Calculated properties

With DFT-r2SCAN, we obtain for SrMg6Zn6 (space group Immm) an electron phonon coupling lambda of 0.33, a three lowest branches share of lambda of 14 %, a superconducting temperature of 0.00 K, a superconducting temperature anisotropic of 0.00 K, a Sommerfeld coefficient with phonon enhancement of 14 mJ/(K² mol of formula units) and a states of both spins at Fermi level of 0.33 per eV per atom.

Calculations on La2Ni2GeAs (space group P-6m2) with DFT-r2SCAN yield an electron phonon coupling lambda of 0.32, a three lowest branches share of lambda of 24 %, a superconducting temperature of 0.00 K, a superconducting temperature anisotropic of 0.00 K, a Sommerfeld coefficient with phonon enhancement of 8.4 mJ/(K² mol of formula units) and a states of both spins at Fermi level of 0.45 per eV per atom.

Calculations on HoZn2 (space group Imma) with DFT-r2SCAN yield an electron phonon coupling lambda of 0.45, a three lowest branches share of lambda of 30 %, a superconducting temperature without 4f moments of 0.45 K, a superconducting temperature anisotropic without 4f moments of 0.46 K, a superconducting temperature by McMillan's formula without 4f moments of 0.51 K and a superconducting temperature by Allen and Dynes formula without 4f moments of 0.52 K.

Calculations on Pd5TlP (space group P4/mmm) with DFT-r2SCAN yield an electron phonon coupling lambda of 0.13, a three lowest branches share of lambda of 31 %, a superconducting temperature of 0.00 K, a superconducting temperature anisotropic of 0.00 K, a Sommerfeld coefficient with phonon enhancement of 2.6 mJ/(K² mol of formula units) and a states of both spins at Fermi level of 0.14 per eV per atom.

Calculations on Co7Ir (space group Fm-3m) with DFT-PBEsol yield an electron phonon coupling lambda (carriers by spin, minority) of 0.86 and a transport electron phonon coupling (carriers by spin, minority) of 1.00.

Calculations on dimolybdenum carbide (space group R-3m) with DFT-r2SCAN yield an electron phonon coupling lambda of 0.51, a three lowest branches share of lambda of 55 %, a superconducting temperature of 2.0 K, a superconducting temperature anisotropic of 2.1 K, a superconducting temperature by McMillan's formula of 2.3 K and a superconducting temperature by Allen and Dynes formula of 2.4 K. Experimentally, Mo2C (Pbcn) has an electron–phonon coupling constant of 0.51 (polycrystal, by McMillan's formula, inverted McMillan formula). Experimentally, Mo2C (phase not stated) has a superconducting temperature of 2.9 K.

With DFT-r2SCAN, we obtain for Cu4Al (space group P213) an electron phonon coupling lambda of 0.22, a three lowest branches share of lambda of 17 %, a superconducting temperature of 0.00 K, a superconducting temperature anisotropic of 0.00 K, a Sommerfeld coefficient with phonon enhancement of 3.5 mJ/(K² mol of formula units) and a states of both spins at Fermi level of 0.25 per eV per atom.

With DFT-r2SCAN, we obtain for WSi (space group P4/nmm) an electron phonon coupling lambda of 0.16, a three lowest branches share of lambda of 36 %, a superconducting temperature of 0.00 K, a superconducting temperature anisotropic of 0.00 K, a Sommerfeld coefficient with phonon enhancement of 0.94 mJ/(K² mol of formula units) and a states of both spins at Fermi level of 0.17 per eV per atom.

Calculations on PdP3 (space group Im-3) with DFT-r2SCAN yield an electron phonon coupling lambda of 0.65, a three lowest branches share of lambda of 7 %, a superconducting temperature of 6.3 K, a superconducting temperature anisotropic of 7.7 K, a superconducting temperature by McMillan's formula of 7.1 K and a superconducting temperature by Allen and Dynes formula of 7.3 K.

Calculations on Sc4Ni3Rh (space group Pmmm) with DFT-r2SCAN yield an electron phonon coupling lambda of 0.24, a three lowest branches share of lambda of 27 %, a superconducting temperature of 0.00 K, a superconducting temperature anisotropic of 0.00 K, a Sommerfeld coefficient with phonon enhancement of 14 mJ/(K² mol of formula units) and a states of both spins at Fermi level of 0.60 per eV per atom.

With DFT-r2SCAN, we obtain for Ni2AlSi (space group P6_3/mmc) an electron phonon coupling lambda of 0.18, a three lowest branches share of lambda of 16 %, a superconducting temperature of 0.00 K, a superconducting temperature anisotropic of 0.00 K, a Sommerfeld coefficient with phonon enhancement of 2.9 mJ/(K² mol of formula units) and a states of both spins at Fermi level of 0.26 per eV per atom.

Calculations on α-tantalum hemicarbide with DFT-r2SCAN yield an electron phonon coupling lambda of 0.19, a three lowest branches share of lambda of 48 %, a superconducting temperature of 0.00 K, a superconducting temperature anisotropic of 0.00 K, a Sommerfeld coefficient with phonon enhancement of 1.8 mJ/(K² mol of formula units) and a states of both spins at Fermi level of 0.21 per eV per atom. As measured, it has a superconducting temperature of 3.26 K.

With DFT-r2SCAN, we obtain for YNiP (space group P6_3/mmc) an electron phonon coupling lambda of 0.32, a three lowest branches share of lambda of 14 %, a superconducting temperature of 0.00 K, a superconducting temperature anisotropic of 0.00 K, a Sommerfeld coefficient with phonon enhancement of 4.6 mJ/(K² mol of formula units) and a states of both spins at Fermi level of 0.49 per eV per atom.

With DFT-r2SCAN, we obtain for ZrCu2Zn (space group Fm-3m) an electron phonon coupling lambda of 0.34, a three lowest branches share of lambda of 65 %, a superconducting temperature of 0.00 K, a superconducting temperature anisotropic of 0.00 K, a Sommerfeld coefficient with phonon enhancement of 3.9 mJ/(K² mol of formula units) and a states of both spins at Fermi level of 0.31 per eV per atom.

With DFT-PBEsol, we obtain for Fe15Pd (space group Pm-3m) an electron phonon coupling lambda (carriers by spin, minority) of 0.38 and a transport electron phonon coupling (carriers by spin, minority) of 0.42.

With DFT-r2SCAN, we obtain for Sr2Pd2Al (space group Fdd2) an electron phonon coupling lambda of 0.43, a three lowest branches share of lambda of 19 %, a superconducting temperature of 0.34 K, a superconducting temperature anisotropic of 0.35 K, a superconducting temperature by McMillan's formula of 0.40 K and a superconducting temperature by Allen and Dynes formula of 0.41 K.

Calculations on Fe5Ir (space group P4/mmm) with DFT-PBEsol yield an electron phonon coupling lambda (carriers by spin, minority) of 0.67 and a transport electron phonon coupling (carriers by spin, minority) of 0.67.

With PBEsol + SOC, we obtain for AuCu3-type LaPb3 an electron phonon coupling lambda of 0.84, a three lowest branches share of lambda of 33 %, a superconducting temperature of 3.4 K, a superconducting temperature anisotropic of 3.5 K, a superconducting temperature by McMillan's formula of 3.5 K and a superconducting temperature by Allen and Dynes formula of 3.7 K. When LaPb3 (Pm-3m) is measured, the superconducting temperature is 4.18 K.

With DFT-r2SCAN, we obtain for Ca3Ir4Ge4 (space group I-43m) an electron phonon coupling lambda of 0.79, a three lowest branches share of lambda of 20 %, a superconducting temperature of 5.0 K, a superconducting temperature anisotropic of 5.1 K, a superconducting temperature by McMillan's formula of 5.5 K and a superconducting temperature by Allen and Dynes formula of 5.7 K. Experiment gives Ca3Ir4Ge4 (I-43m) a superconducting temperature of 1.8 K (roughly, from the heat capacity, on a polycrystal).

Calculations on CaAuIn2 (space group Cmcm) with DFT-r2SCAN yield an electron phonon coupling lambda of 0.28, a three lowest branches share of lambda of 31 %, a superconducting temperature of 0.00 K, a superconducting temperature anisotropic of 0.00 K, a Sommerfeld coefficient with phonon enhancement of 3.4 mJ/(K² mol of formula units) and a states of both spins at Fermi level of 0.28 per eV per atom.

With DFT-r2SCAN, we obtain for Sc3Cu3GeSi2 (space group P-62m) an electron phonon coupling lambda of 0.12, a three lowest branches share of lambda of 20 %, a superconducting temperature of 0.00 K, a superconducting temperature anisotropic of 0.00 K, a Sommerfeld coefficient with phonon enhancement of 3.9 mJ/(K² mol of formula units) and a states of both spins at Fermi level of 0.16 per eV per atom.

Calculations on Heusler Ru2TiGa with DFT-r2SCAN yield an electron phonon coupling lambda of 0.49, a three lowest branches share of lambda of 33 %, a superconducting temperature of 1.4 K, a superconducting temperature anisotropic of 1.9 K, a superconducting temperature by McMillan's formula of 1.6 K and a superconducting temperature by Allen and Dynes formula of 1.6 K.

With PBEsol + SOC, we obtain for SrAu2Ga2 (space group P4/nmm) an electron phonon coupling lambda of 0.68, a three lowest branches share of lambda of 43 %, a superconducting temperature of 1.5 K, a superconducting temperature anisotropic of 1.5 K, a superconducting temperature by McMillan's formula of 1.7 K and a superconducting temperature by Allen and Dynes formula of 1.8 K.

Calculations on MgIn7 (space group Fm-3m) with DFT-r2SCAN yield an electron phonon coupling lambda of 0.85, a three lowest branches share of lambda of 24 %, a superconducting temperature of 3.0 K, a superconducting temperature anisotropic of 3.1 K, a superconducting temperature by McMillan's formula of 3.2 K and a superconducting temperature by Allen and Dynes formula of 3.4 K.

With PBEsol + SOC, we obtain for ZrTa3C4 (space group Pm-3m) an electron phonon coupling lambda of 0.67, a three lowest branches share of lambda of 31 %, a superconducting temperature of 5.7 K, a superconducting temperature anisotropic of 5.9 K, a superconducting temperature by McMillan's formula of 6.8 K and a superconducting temperature by Allen and Dynes formula of 7.1 K.

With DFT-r2SCAN, we obtain for C49 HfSi2 (space group Cmcm) an electron phonon coupling lambda of 0.25, a three lowest branches share of lambda of 23 %, a superconducting temperature of 0.00 K, a superconducting temperature anisotropic of 0.00 K, a Sommerfeld coefficient with phonon enhancement of 1.9 mJ/(K² mol of formula units) and a states of both spins at Fermi level of 0.21 per eV per atom.

Calculations on ErAu3 (space group Pmmn) with DFT-r2SCAN yield an electron phonon coupling lambda of 0.33, a three lowest branches share of lambda of 26 %, a superconducting temperature without 4f moments of 0.00 K, a superconducting temperature anisotropic without 4f moments of 0.00 K, a Sommerfeld coefficient with phonon enhancement of 4.0 mJ/(K² mol of formula units) and a states of both spins at Fermi level of 0.32 per eV per atom.

With DFT-PBEsol, we obtain for Mn3FeB4 (space group Pm) an electron phonon coupling lambda (carriers by spin, minority) of 0.43 and a transport electron phonon coupling (carriers by spin, minority) of 0.45.

Calculations on Zr4Al3 (space group P6/mmm) with DFT-r2SCAN yield an electron phonon coupling lambda of 0.30, a three lowest branches share of lambda of 14 %, a superconducting temperature of 0.00 K, a superconducting temperature anisotropic of 0.00 K, a Sommerfeld coefficient with phonon enhancement of 9.8 mJ/(K² mol of formula units) and a states of both spins at Fermi level of 0.46 per eV per atom.

Calculations on SnNb3S6 (space group P6_322) with DFT-r2SCAN yield an electron phonon coupling lambda of 0.38, a three lowest branches share of lambda of 3 %, a superconducting temperature of 0.24 K, a superconducting temperature anisotropic of 0.26 K, a superconducting temperature by McMillan's formula of 0.28 K and a superconducting temperature by Allen and Dynes formula of 0.28 K.

Calculations on MoB3 (space group R-3m) with DFT-r2SCAN yield an electron phonon coupling lambda of 0.24, a three lowest branches share of lambda of 18 %, a superconducting temperature of 0.00 K, a superconducting temperature anisotropic of 0.00 K, a Sommerfeld coefficient with phonon enhancement of 1.3 mJ/(K² mol of formula units) and a states of both spins at Fermi level of 0.11 per eV per atom.

With DFT-r2SCAN, we obtain for BaPd (space group Cmcm) an electron phonon coupling lambda of 0.09, a three lowest branches share of lambda of 42 %, a superconducting temperature of 0.00 K, a superconducting temperature anisotropic of 0.00 K, a Sommerfeld coefficient with phonon enhancement of 0.73 mJ/(K² mol of formula units) and a states of both spins at Fermi level of 0.14 per eV per atom.